Simulation summary

DFT (LDA) gives the (010) facet of NiPS (#29) (11.0 Å film) (remark: doubtful: it includes the strain energy of another functional's geometry) a specific surface energy of 0.65 J m-2.
DFT (r2SCAN) gives an Ag-on-Mg substitution (AgMg) in magnesium peroxide (MgO2) (#205) (1 in 16) a unit cell dimension a of 4.865 Å, an avg. dopant–NN distance (6 neighbors) of 2.255 Å and a volume change per atom of 1.921 %.
DFT-PBEsol predicts that the (0001) facet of Ba4Zn2In (#166) (9.3 Å film) has a D(E) averaged from about 0.2 eV below to about 0.2 eV above EF of 0.936 states/eV per atom.
vdW-DF-C09 gives the (100) facet of MoNi5 (#65) (5.3 Å film) an E_vac − EF of 4.42 eV.
PBEsol+DMFT predicts that a neutral Mn-on-Ir antisite defect (MnIr) in Mn3Ir (#221) (32-atom cell) has a largest persistent d-electron local moment in the paramagnet of 3.706 μ_B and a largest instantaneous d-shell magnetic moment of 3.841 μ_B.
PET-MAD-S 1.6 (machine-learned potential) gives Tl5F3Br2 (C2/m) a bulk modulus K of 10 GPa.
G0W0+BSE predicts that GaAl2N3 (#9) has a reflectivity R(λ = 589 nm) of 13.78 % and a refractive index n (λ = 589 nm) of 2.181. Experiment gives GaAl2N3 (alloy, P63mc) a refractive index of 2.174 (film, in the basal plane, prism coupling at 632.8 nm).
rMS-RPBEl predicts that a neutral Al vacancy (4-fold site) in SrAl (Cmcm) (32-atom cell) has a D(E) averaged from about 0.4 eV below to about 0.4 eV above EF of 0.667 states/eV per atom.
optPBE-vdW predicts that a neutral Bi-on-Te antisite defect (BiTe) (site 3 of 4) in MnBi2Te4 (#2) (28-atom cell, from the pure elements) (remark: not the ground state; doubtful: it includes the strain energy of another functional's geometry) has a defect formation enthalpy ΔHf of 0.76 eV.
DFT-PBEsol predicts that MgCd3SSe3 (Cm) (remark: without LO-TO splitting) has a highest-frequency Γ mode without LO–TO splitting of 314 cm^-1.
PET-OMat-S (machine-learned potential) predicts that a Ru-on-Fe substitution (RuFe) (6-fold site) in La2Fe3 (#164) (1 in 18) has a ΔE_sub of -0.03 eV.
DFT-PBEsol gives the (001) facet of pseudobrookite-type Sc2TiO5 (10.0 Å film) an E_vac − E_CBM of 3.95 eV.